Calculated properties

## CrSb2 (Pnn2), +1% uniaxial strain along [100]
DFT-LDA results
net magnetization: 0.00 μB per atom
experimental value: unstrained CrSb2 (I4/mcm): saturation moment per atom 0.4 μB (saturation moment)

## CrFe4Rh (F-43m)
vdW-DF2 results
remark: doubtful
net magnetization: 0.86 μB per atom